Crystal; Symmetry; Case; experiment; Method; Remark; Result
monoclinic Sr3MoO6; P2_1/c, No. 14; -; -; DFT-PBEsol; -; formation energy -2.74 eV per atom
antiferrodistortive SrTiO3; -; (110)-plane biaxial strain: +0.75%; unstrained SrTiO3 (I4/mcm): volume 11.84 Å³/atom (diffraction); SevenNet-l3i5+D3(BJ) (machine-learned potential); -; volume 12.1 Å³ per atom
rhombohedral MgPd4O8; R-3m, No. 166; +3.6% [11-20]/[1-100] shear strain; -; DFT-PBEsol; -; "energy relative to the unstrained cell -13.96 meV/atom; shear stress -2.089 GPa"
tetragonal Ta5W4Co; P4/mmm, No. 123; -; -; DFT-PBEsol; without LO-TO splitting; highest zone-center phonon 218 cm⁻¹
C7H5NO5; P-1; -0.8% biaxial strain in the (100) plane; -; rVV10; doubtful; electron effective mass 3.32 electron masses
monoclinic Ti5Se3S; Cm, No. 8; -; -; optPBE-vdW; -; formation energy -1.14 eV per atom
Zn8SSe2Te5; Pmm2; -; -; DFT-PBEsol; -; volume 25.3 Å³ per atom
ScInS2; P63/mmc; -0.5% biaxial strain in the (10-10) plane; -; DFT-PBEsol; -; volume 21.2 Å³ per atom
Ni2MnSb; Pm-3m; -3.6% biaxial strain in the (001) plane, other dimensions held; -; DFT-PBEsol; -; "mean distance to the nearest neighbour 2.471 Å; shortest distance from Ni to its first shell of neighbours 2.382 Å; longest distance from Ni to its first shell of neighbours 2.807 Å"
orthorhombic Au2In3Sb2; Fmm2, No. 42; under an applied pressure of 6 GPa; -; DFT (r2SCAN); -; volume 21.7 Å³ per atom
monoclinic Sr2UP2O10; C2/m, No. 12; -; -; DFT-PBEsol; -; formation energy -2.88 eV per atom
tetragonal Ce2Co2SnGeH2; P4mm, No. 99; -; -; SevenNet-l3i5 (machine-learned potential); -; lowest optical phonon at the zone centre (negative if imaginary) 63.61 cm⁻¹
Fe3As; Pm-3n; -; -; hybrid DFT (HSE06); -; magnetic moment 2.22 μB per atom
V4Cr; R-3m; -1% uniaxial strain along [0001]; -; BEEF-vdW; -; volume 13.0 Å³ per atom
YSc2In2N5; R3m; -; -; DFT (r2SCAN); -; hole mass (harmonic mean over directions) 0.431 m_e
trigonal Zr3TaSi2; P-3m1, No. 164; -; -; PET-OMat-S (machine-learned potential); -; "elastic constant C44 50.66 GPa; Poisson's ratio (Hill average) 0.367; longitudinal speed of sound in a polycrystal 4.912 km/s; transverse speed of sound in a polycrystal 2.250 km/s; elastic Debye temperature 285.9 K"
rhombohedral NiCu2Sn4; R-3m, No. 166; (0001)-plane biaxial strain: -3%; -; MACE-MPA-0 (machine-learned potential); -; volume 19.6 Å³ per atom
trigonal Tl2LiMnH6; P-3m1, No. 164; -; -; r2SCAN+rVV10; -; magnetic moment 0.20 μB per atom
monoclinic Ta4ReSe10; Cm, No. 8; -; -; HSE06+D3(BJ); -; theoretical band gap 0.00 eV
cubic AgAuSn; F-43m, No. 216; -; -; vdW-DF3-opt1; -; "density of states within about 0.2 eV of the Fermi level 0.373 states/eV per atom; mean Fermi velocity 10.89 10⁵ m/s; shear modulus (Hill average) 5.36 GPa; Young's modulus (Hill average) 15.75 GPa; elastic constant C11 90.31 GPa; elastic constant C12 83.76 GPa"
monoclinic Cd3Pb2Se3TeS; Cm, No. 8; -; -; PET-OMat-S (machine-learned potential); -; "shear modulus (Hill average) 3.57 GPa; Young's modulus (Hill average) 10.33 GPa; Poisson's ratio (Hill average) 0.445; longitudinal speed of sound in a polycrystal 2.547 km/s; transverse speed of sound in a polycrystal 0.801 km/s; elastic Debye temperature 83.64 K"
NiAs-type NbS; P6_3/mmc, No. 194; -2.25% uniaxial strain parallel to [11-20]; -; r2SCAN+SOC; -; "density of states within about 0.2 eV of the Fermi level 0.649 states/eV per atom; mean Fermi velocity 5.384 10⁵ m/s; energy relative to the unstrained cell 3.842 meV/atom; uniaxial stress, positive in tension -3.556 GPa"
Mg4Sn2STe5; P3m1; -; -; DFT (r2SCAN); -; volume 27.1 Å³ per atom
monoclinic Rb2PbSn2Se4; C2/m, No. 12; -; -; PET-OMat-S (machine-learned potential); -; volume 34.3 Å³ per atom